DFT results

Ni3Cd2Sn (P6/mmm, No. 191); DFT-r2SCAN; formation energy: -0.1 eV/atom
ErPt2Ga (P6_3/mmc, No. 194), (10-13) slab, another termination; DFT-r2SCAN; surface energy σ: 1.4 J/m^2
LaNiRu (Imma, No. 74), (001) slab, treated as non-magnetic; DFT-PBEsol; E_vac − EF: 3.2 eV
Lu2SiO4(SO4) (I-4m2, No. 119); DFT-r2SCAN; incompressibility: 152 GPa
CuNiSc4S8 (F-43m, No. 216), (100) slab; DFT-r2SCAN; surface energy σ: 0.6 J/m^2
Ba3In2As4 (C2/c), (100) surface; learned potential, on a structure that it relaxed and DFT didn't; ΔE_O* (MLFF energy and relaxation, not DFT-relaxed): -0.02 eV; ΔE_S* (MLFF energy and relaxation, not DFT-relaxed): -1.15 eV; ΔE_O* − ΔE_S* (ML potential, geometry relaxed by the same potential and not by DFT): 1.13 eV
cubic perovskite AgZnF3; DFT-r2SCAN; incompressibility: 99 GPa
ordered In0.5Ga1.5O3 (P-1, No. 2); r2SCANh; computed energy band gap: 3.5 eV [experimental value: In0.5Ga1.5O3 (alloy, monoclinic beta-Ga2O3 type (dominant), C2/m): band gap 4.55 eV (film)]
LiMn2Si (F-43m, No. 216); the study of a magnetic slab (r2SCAN); increase in the most magnetic element's local moment at the surface: 0.33 μB
ordered Mg0.5Zn0.5O (I4_1/amd, No. 141), neutral O vacancy, O-rich; DFT-HSE06; defect formation enthalpy ΔHf: 5.4 eV
tantalum hemicarbide (P6_3mc, No. 186); DFT-r2SCAN; net magnetization: 0.0 μB/atom
Ag2SiTe3 (Imm2); r2SCAN+rVV10; computed energy band gap: 0.0 eV
La4Zn3O9 (Pnma, No. 62); DFT-HSE06; computed energy band gap: 3.4 eV
cubic gadolinium oxide, site: Gd1; an estimate of Ce³⁺'s light (PBEsol ΔSCF and a learned potential's force constants); estimated Stokes shift of the Ce³⁺ emission: 0.36 eV; est. emission FWHM per band (Ce³⁺ doublet, 300 K): 255 meV
CuSi2O5 (Pbam, No. 55); r2SCAN+U+rVV10 (remark: the magnetic order is undecided); maximum atomic magnetic moment μ_max: 0.76 μB; μ0M: 0.13 T; lowest energy among non-FM spin configurations, referenced to FM: 0.3 meV per magnetic atom
ScIn2Se4 (R-3m, No. 166); rev-vdW-DF2; formation energy: -0.9 eV/atom
Mg5ZnO6 (C2/m, No. 12); DFT-HSE06; computed energy band gap: 5.5 eV
Ba3PbSn4O12 (P4mm); DFT (LDA); density: 7.88 g/cm3; decomposition energy (negative if stable): 17 meV/atom
VCo3Si6 (P-4c2, No. 116), (102) slab, treated as non-magnetic; DFT-r2SCAN; surface energy σ: 1.1 J/m^2
Cs3SbO3(O2) (P2_12_12_1, No. 19), treated as non-magnetic; DFT-r2SCAN; density: 4.80 g/cm3; E_coh: 3.52 eV/atom
MnAl2O4 spinel (Fd-3m), element: Mn; PBEsol+U+V (U and V by linear response); maximum local magnetic moment (PBEsol+U+V): 4.02 μB
Mn2InSbO6 (P-1, No. 2); r2SCAN+U; decomposition energy (negative if stable): -17 meV/atom
Cu3AuGaAl3O8 (R-3m, No. 166); DFT-r2SCAN; incompressibility: 185 GPa
CaCdFeGaO5 (P2_12_12_1, No. 19); r2SCAN+U; maximum atomic magnetic moment μ_max: 3.92 μB; μ0M: 0.00 T; lowest energy among non-FM spin configurations, referenced to FM: -180 meV per magnetic atom